DFT results

Crystal & Space group & System & Functional & Remark & Result & lab value \\
\hline
tetragonal HfV$_2$SnO$_8$ & I-42m & - & DFT (r2SCAN) & - & maximum local spin moment 1.130 Bohr magnetons & - \\
TiTaSi4 & F222 & at 8 GPa & DFT (PBE) & - & average volume per atom 13.8 Å^3/atom & - \\
CeYCo4Si4 & C2/m & - & PET-OMat-S (machine-learned potential) & - & average volume per atom 14.9 Å^3/atom & - \\
InGaS2 & - & sheet, on the lattice of InGaSe2 & HSE06@PBE & - & calculated minimum direct band gap 2.132 eV & - \\
rhombohedral cadmium metastannate & R32 & +1.5% isotropic strain within the (0001) plane & DFT (PBEsol) & - & lowest Γ-point phonon frequency excluding acoustic modes (imaginary reported as negative) 76.41 cm-1 & - \\
rock-salt zirconium mononitride & Fm-3m & +3% isotropic strain within the (001) plane & PET-OMAD-S (machine-learned potential) & - & strain energy E$_s$ 34.84 meV atom⁻¹; average of the two in-plane principal stresses (tension taken as positive) 14.67 GPa & - \\
trigonal HfZr$_2$C$_2$N & P3m1 & - & DFT (PBE) & - & average DOS within approximately ±0.2 eV of the Fermi level 0.168 states/eV per atom & - \\
monoclinic ordered In$_{0.8}$Al$_{0.2}$N & C2/m & +2% isotropic strain within the (001) plane & mBJ & - & calculated minimum direct band gap 1.902 eV & - \\
hexagonal KNbSe$_2$ & P6$_3$/mmc & -3% isotropic strain within the (0001) plane & PET-OMAD-S (machine-learned potential) & without LO-TO splitting & highest Γ-point phonon frequency 314 cm-1 & - \\
tetragonal AgCuAl$_2$S$_4$ & I-4 & - & DFT (PBEsol) & - & average volume per atom 19.3 Å^3/atom & - \\
TaMo2ReS8 & Pmm2 & +2% biaxial strain in the (010) plane & HSE06@PBE & - & calculated band gap 0.96 eV & - \\
rock-salt lanthanum monotelluride & - & - & DFT (r2SCAN) & - & c$_{44}$ 9.84 GPa; Poisson's ratio (Voigt–Reuss–Hill average) 0.324; longitudinal sound velocity v$_l$ (polycrystalline) 3.735 km s⁻¹; isotropic aggregate V$_S$ 1.907 km s⁻¹; elastic-constant Debye temperature T$_D$ 196.0 K & Debye temperature = 175 K (NaCl type, calorimetric, from specific heat at helium temperatures) \\
sulvanite copper tantalum sulfide & - & fixed Cu$_3$TaSe$_4$ cell & PET-OMAD-S (machine-learned potential) & - & longitudinal sound velocity v$_l$ (polycrystalline) 3.467 km s⁻¹; isotropic aggregate V$_S$ 2.124 km s⁻¹; elastic-constant Debye temperature T$_D$ 249.5 K & - \\
monoclinic Hf$_2$WGeO$_8$ & P2 & - & PET-OMat-S (machine-learned potential) & - & lowest Γ-point phonon frequency excluding acoustic modes (imaginary reported as negative) 63.43 cm-1 & - \\
orthorhombic TiFe$_3$Ge$_8$ & C222 & - & optB88-vdW & - & average DOS within approximately ±0.4 eV of the Fermi level 0.612 states/eV per atom; spin polarization near the Fermi level -15.33 %; maximum local spin moment 1.289 Bohr magnetons & - \\
tetragonal lead titanium oxide & - & +1% isotropic strain within the (110) plane & DFT (PBE) & - & average volume per atom 14.2 Å^3/atom & unstrained PbTiO3 (P4mm): volume = 12.66 Å³/atom (90 K, diffraction) \\
InBiSTe2 & - & sheet & PW91 & doubtful & IP 6.00 eV & - \\
AlGaS2Te & Imm2 & - & DFT (r2SCAN) & - & average volume per atom 25.8 Å^3/atom & - \\
orthorhombic CoPd$_2$Si$_6$ & Immm & - & DFT (LDA) & - & calculated band gap 0.00 eV & - \\
orthorhombic Mn$_5$NiSnGe & Amm2 & -1.5% strain applied along the [001] axis & DFT (r2SCAN) & - & net magnetization 1.89 μB/atom & - \\
monoclinic GaAl$_5$Sb$_3$As$_3$ & Pm & +1.5% strain applied along the [001] axis & DFT (PBEsol) & - & average volume per atom 26.2 Å^3/atom & - \\
cubic yttrium trifluoride & Pm-3m & - & DFT (PBEsol) & - & average volume per atom 20.1 Å^3/atom & YF3 (Pnma): volume = 11.95 Å³/atom (diffraction) \\
trigonal ordered In$_{0.5}$Al$_{0.5}$Sb & P3m1 & -1% isotropic strain within the (0001) plane & DFT (PBEsol) & - & a-axis lattice constant 4.427 angstrom; cell parameter along the c axis 22.02 angstrom; density 5.138 g/cm³; nearest-neighbor distance averaged over all atoms 2.697 angstrom; d$_{min}$(Al–first shell) 2.651 angstrom; maximum distance from Al to its first-shell neighbors 2.692 angstrom & - \\
Sn2Ge3Si3 & Cm & +0.5% uniaxial strain along [100] & DFT (PBE) & - & a-axis lattice constant 13.82 angstrom; unit-cell edge length b 4.150 angstrom; cell parameter along the c axis 7.196 angstrom; density 4.407 g/cm³; nearest-neighbor distance averaged over all atoms 2.485 angstrom; d$_{min}$(Ge–first shell) 2.394 angstrom & - \\
trigonal Al$_3$NPAs & P3m1 & - & PET-OMAD-S (machine-learned potential) & - & bulk modulus 91 GPa & - \\
MgAl2CGe & P3m1 & -1.2% uniaxial strain along [0001] & SCAN & - & average DOS within approximately ±0.2 eV of the Fermi level 0.122 states/eV per atom & - \\
rhombohedral nickel monoxide & R-3m & +1.2% isotropic strain within the (11-20) plane & WC & - & calculated band gap 0.79 eV & unstrained NiO (R-3m): band gap = 4.0 eV (powder, O K-edge x-ray emission and absorption) \\
HfRu2NbO8 & P2/m & - & LAK & doubtful: it includes the strain energy of another functional's geometry & ΔE$_f$ -2.37 eV/atom & - \\
hexagonal NaSnN & P6$_3$mc & -3% axial strain along [0001] at fixed cross-section & DFT (PBEsol) & - & nearest-neighbor distance averaged over all atoms 2.285 angstrom; d$_{min}$(N–first shell) 2.195 angstrom; maximum distance from N to its first-shell neighbors 2.195 angstrom & - \\
tetragonal perovskite barium titanium oxide & - & +0.75% isotropic strain within the (001) plane & PET-OMAD-S (machine-learned potential) & - & lowest Γ-point phonon frequency excluding acoustic modes (imaginary reported as negative) -173.3 cm-1 & - \\
tetragonal Ba$_2$LaAg$_3$O$_6$ & P4/mmm & +4.5% isotropic strain within the (110) plane & DFT (PBEsol) & doubtful & average DOS within approximately ±0.4 eV of the Fermi level 0.151 states/eV per atom & - \\
orthorhombic PbIn$_2$O$_4$ & Ama2 & - & DFT (PBE) & doubtful & conduction-band effective mass 0.95 m_0 & - \\